* fluorite uranium dioxide: BEEF-vdW bulk modulus B_0 179 GPa; vs experimental value: bulk modulus = 209 GPa (from measured elastic constants)
* half-Heusler HfPtSn: HSE06+D3 theoretical energy gap 1.29 eV